First-principles data

With r²SCAN+D3(BJ), we obtain for HfZrSnS3Se3 (No. 8) a formation energy of -1.3 eV per atom.
With r2SCAN meta-GGA, we obtain for cubic perovskite strontium ferrate(IV) (No. 221) (+2% (111) biaxial strain) a lattice constant a of 3.872 Å, a density of 5.481 g/cm³, a mean distance to the nearest neighbour of 2.091 Å, a shortest distance from Fe to its first shell of neighbours of 1.936 Å, a longest distance from Fe to its first shell of neighbours of 1.936 Å and a strain normal to the (111) plane of -1.073 %. In the lab, unstrained SrFeO3 (Pm-3m) shows a = 3.85 Å. In the lab, unstrained SrFeO3 (perovskite, Pm-3m) shows a density of 5.488 g/cm³ (from unit-cell volume).
With HSE06 hybrid DFT, we obtain for Pb7Se3Te4 (No. 166) a calculated band gap of 1.0 eV.
Calculations on ordered ZrMo1.5W0.5O8 (No. 1) (-1% (001) biaxial strain) with r2SCAN meta-GGA yield a longest distance from W to its first shell of neighbours of 2.041 Å and a strain normal to the (001) plane of 0.734 %.
With r2SCAN meta-GGA, we obtain for Fe4MnAl2 (R-3m) (at 2 GPa) a density of states within about 0.2 eV of the Fermi level of 0.468 states/eV per atom, a spin polarisation near the Fermi level of -20.38 % and a largest spin moment on one atom of 3.012 μB.
Calculations on C3H9In (No. 86) (under 3 GPa) with rVV10 (remark: without LO-TO splitting) yield a highest zone-center phonon frequency of 3128 cm⁻¹.
Calculations on Ti2TaSi3 (No. 65) with r2SCAN meta-GGA yield a density of states within about 0.2 eV of the Fermi level of 0.585 states/eV per atom.
Calculations on CoZn (No. 59) (lattice parameters set to PdZn values) with r2SCAN meta-GGA yield a bulk modulus of 51 GPa.
Calculations on Fe2PtNi4 (Imm2) with PBEsol+DMFT yield a largest lasting moment of a d shell in the paramagnet of 2.346 μB and a largest instantaneous moment of a d shell of 2.653 μB.
With MACE-MPA-0 (machine-learned potential), we obtain for Ca2Nb2O7 (C2/m) a volume of 17 Å³ per atom. In the lab, Ca2Nb2O7 (Pna21) shows a volume of 12.72 Å³/atom (diffraction).
Calculations on Ta4Ni (No. 87) with HISS yield a calculated band gap of 0.0 eV.
Calculations on HfV2SiC4 (P3m1) (at 4 GPa) with TPSS yield a density of states within about 0.2 eV of the Fermi level of 0.615 states/eV per atom.